First-principles data

With HSE06 hybrid DFT, we obtain for RbVB2O6 in Pna21, no. 33 a calculated VBM–CBM gap of 4.08 eV. With G0W0 with spin-orbit coupling, we obtain for Li2Ge2VB3O12 in I-4, no. 82 a calculated VBM–CBM gap of 5.79 eV. Calculations on H-LaBO3 in P21/m with HSE06 hybrid DFT yield a calculated VBM–CBM gap of 6.26 eV. Calculations on ordered Na0.5Li0.5AsS2 in Pc, no. 7 with HSE06 hybrid DFT yield a calculated VBM–CBM gap of 1.99 eV. With DD-r²SCANH with spin-orbit coupling, we obtain for K3AuO in Pm-3m a calculated VBM–CBM gap of 2.09 eV. Calculations on CrP2 in Cmc21 with r2SCAN meta-GGA yield a calculated VBM–CBM gap of 0.00 eV. With DD-r²SCANH with spin-orbit coupling, we obtain for sulvanite copper niobium selenide a calculated VBM–CBM gap of 2.47 eV. In the lab, it shows a band gap of 2.13 eV (optical). With r²SCAN+rVV10, we obtain for thallium magnesium chloride in P63/mmc, no. 194 a calculated VBM–CBM gap of 4.85 eV. With HSE06 hybrid DFT, we obtain for Sb3AsO6 in P-1, no. 2 a calculated VBM–CBM gap of 4.02 eV. With HSE06 hybrid DFT, we obtain for ordered K0.75Na0.25F in Fmm2, no. 42 a calculated VBM–CBM gap of 8.09 eV. Calculations on zinc nitride fluoride in P212121, no. 19 with HSE06 hybrid DFT yield a calculated VBM–CBM gap of 2.84 eV. Experimentally, Zn2NF (phase not stated) has a band gap of 2.8 eV. With r²SCAN+rVV10, we obtain for RbY2CuS4 in Cmcm a calculated VBM–CBM gap of 1.16 eV. Calculations on CuAlAsI in Pmm2, no. 25 with HSE06 hybrid DFT yield a calculated VBM–CBM gap of 1.18 eV. Calculations on K2Li3InO4 in P-1, no. 2 with HSE06 hybrid DFT yield a calculated VBM–CBM gap of 4.17 eV. Calculations on As2PTe3I3 in P31m, no. 157 with HSE06 hybrid DFT yield a calculated VBM–CBM gap of 1.34 eV. With GGA-PBEsol, we obtain for CaZr2N3 in Immm a calculated VBM–CBM gap of 0.00 eV.